First-principles data

HSE06@PBE run on GaAlO3 (Cm), Al(Ga) (q = 0) center (4-fold site), 30-atom supercell finished: theoretical maximum bandgap in the neighbourhood of the Fermi energy = 4.900 eV, theoretical E_LUMO − E_HOMO = 4.900 eV [experiment: GaAlO3 (alloy, R-3c): band gap = 6.45 eV (film, XPS energy-loss onset)]
DFT (PBEsol) run on YScGa2O6 (R3) finished: B0 = 180 GPa